Computed values

Calculations on Ir3 La1 Si1 Y1 [R-3m] with r2SCAN yield a calculated band gap E_g of 0.00 eV. With PBE+U, we obtain for Cl4 Cr1 V1 [C2/c] a calculated band gap E_g of 1.85 eV. With HSE06, we obtain for SnSe (tin selenide) [P3m1] a calculated band gap E_g of 0.17 eV. Experiment gives SnSe (Pnma) a band gap of 0.9 eV (approximate). With r²SCAN+rVV10, we obtain for Cs2 Cu2 Se4 Ti1 [P42/mcm] a calculated band gap E_g of 1.54 eV. Calculations on Cl3 Hg1 Rb1 [P4/mbm] with HSE06 yield a calculated band gap E_g of 1.18 eV. With r²SCAN+U, we obtain for BeFe2O4 (beryllium ferrite) [Pnma] a calculated band gap E_g of 1.86 eV. Calculations on BaTa2O6 (barium metatantalate) [Fm-3m] with r2SCAN yield a calculated band gap E_g of 2.48 eV. Experimentally, BaTa2O6 (orthorhombic) has a band gap of 4.1 eV. With r²SCAN+rVV10, we obtain for La4 O4 Se3 [Amm2] (non-spin-polarized) a calculated band gap E_g of 1.75 eV. As measured, La4 O4 Se3 (Amm2) has a band gap of 1.9 eV (powder, diffuse reflectance). With HSE06, we obtain for Ag1 Cs2 S4 Ta1 [C2] a calculated band gap E_g of 3.43 eV. Calculations on CeOF2 [P21/c] with r2SCAN yield a calculated band gap E_g of 1.80 eV. Calculations on vacancy-ordered double perovskite cesium hexabromostannate with HSE06 yield a calculated band gap E_g of 2.36 eV. With HSE06, we obtain for Cl1 Li3 S1 [R-3m] a calculated band gap E_g of 5.00 eV. With HSE06+D3, we obtain for Ir1 P1 Se1 [R3] a calculated band gap E_g of 2.11 eV. With r²SCAN+U, we obtain for Co1 K2 O6 Se2 [C2/m] a calculated band gap E_g of 3.20 eV. With r2SCAN, we obtain for Be1 Ge1 Nb1 [Pnma] a calculated band gap E_g of 0.00 eV. Calculations on Ni4 P2 Zr1 [P42/mnm] with r²SCAN+rVV10 yield a calculated band gap E_g of 0.00 eV. Calculations on Ce1 Cl6 Li2 [P-31m] with HSE06 yield a calculated band gap E_g of 3.21 eV. Calculations on ordered Cs0.75Li0.25Pb [Cmcm] with HSE06 yield a calculated band gap E_g of 0.91 eV. With HSE06, we obtain for Ag2 Cs2 P2 Zn1 [C2/m] a calculated band gap E_g of 2.51 eV. With HSE06, we obtain for ordered Ac2Te2.5Se0.5 [P21/m] a calculated band gap E_g of 1.01 eV. Calculations on WMoO6 [P21/c] (start: r²SCAN) with GW (G0W0 from r²SCAN) yield a calculated band gap E_g of 3.06 eV. With HSE06, we obtain for CdB2O4 (cadmium metaborate) [C2] a calculated band gap E_g of 5.18 eV. Calculations on H1 Ni4 [Pm-3m] with r2SCAN yield a calculated band gap E_g of 0.00 eV. With HSE06, we obtain for O6 Pb1 Sn1 Ti2 [Pmm2] a calculated band gap E_g of 2.46 eV. Calculations on Cu2AlBS4 [Pmn21] with HSE06 yield a calculated band gap E_g of 2.73 eV. With HSE06, we obtain for Ca9 Sb2 Si3 [I-4m2] a calculated band gap E_g of 1.20 eV. With r²SCAN+U, we obtain for Cs1 F6 Fe1 Ni1 [Imma] a calculated band gap E_g of 2.40 eV. With TASK, we obtain for Al2 O6 Sr1 Th1 [I4/mmm] a calculated band gap E_g of 5.29 eV. Calculations on K4Pt3O8 [R-3m] with r2SCAN yield a calculated band gap E_g of 0.31 eV. Calculations on Li4 O12 Pd1 Pt4 [C2/c] with r2SCAN yield a calculated band gap E_g of 1.17 eV. With r²SCAN+rVV10, we obtain for As7 Cs3 [P21/m] a calculated band gap E_g of 1.66 eV. Calculations on CsPF6 (cesium hexafluorophosphate) [Fm-3m] with r²SCAN0 yield a calculated band gap E_g of 10.65 eV.